DFT results

rSCAN run on LaAuCdAs2 [P3m1, No. 156] finished: computed bandgap energy = 0.00 eV
sX-LDA run on Sr2BaBN3 [P4/mmm] finished: computed bandgap energy = 0.32 eV
DSH run on BaIn2SnO6 [R-3, No. 148], keeping the SrIn2SnO6 lattice finished: computed bandgap energy = 5.55 eV
evGW0@r2SCAN run on CaPdO3 [P6_3mc, No. 186], keeping the CaNiO3 lattice finished: computed bandgap energy = 3.19 eV
DFT (PBEsol) run on AuAgF6 [P3, No. 143] finished: computed bandgap energy = 0.00 eV
GW (G0W0 from HSE06) run on urea phase I (CH4N2O), external pressure of 2 GPa finished: computed bandgap energy = 8.52 eV [experiment: CH4N2O (P-421m) at ambient pressure: optical gap 6.18 eV (optical data)]
DD-r2SCANH run on Ca2Al2Se3Te2 [P-3m1, No. 164] finished: computed bandgap energy = 2.99 eV
HSEsol run on Hf3S5Te [P3m1, No. 156] finished: computed bandgap energy = 0.00 eV
DFT-LDA run on CO2 [Pa-3] (remark: doubtful: the pseudopotential, basis or grid may have caused an error) finished: computed bandgap energy = 7.64 eV
evGW0@PBEsol run on C10H4Cl2N2S [P-1, No. 2], external pressure of 3 GPa finished: computed bandgap energy = 2.86 eV
BEEF-vdW run on Sc3Hf2ZrRu3Ir3 [Imm2, No. 44] finished: computed bandgap energy = 0.00 eV
DFT (PBEsol) run on CsH5P2O8 [P-1, No. 2], +1.5% isotropic strain within the (100) plane finished: computed bandgap energy = 5.47 eV